DFT results

Task: estimate the LDA result for rock-salt ScAs (Fm-3m, cubic).
Answer: V/N 19.2 A^3/atom
When ScAs (Fm-3m) is measured, the volume is 20.39 Å³/atom (diffraction).

Task: estimate the GGA-PBE result for Li3Au (Fm-3m, cubic).
Answer: ΔEf -0.41 eV/atom

Task: estimate the GGA-PBEsol result for fluorite-type PtSn2 (ε_[111] = +3%, uniaxial).
Answer: V/N 22.6 A^3/atom
As measured, unstrained PtSn2 (Fm-3m) has a volume of 22.19 Å³/atom (diffraction).

Q: What does GGA-PBEsol give for wurtzite ZnS (ε_[0001] = -1%, uniaxial)?
A: The B0 is 81 GPa.
Experimentally, unstrained ZnS (P63mc) has a bulk modulus of 76.4 GPa (single crystal).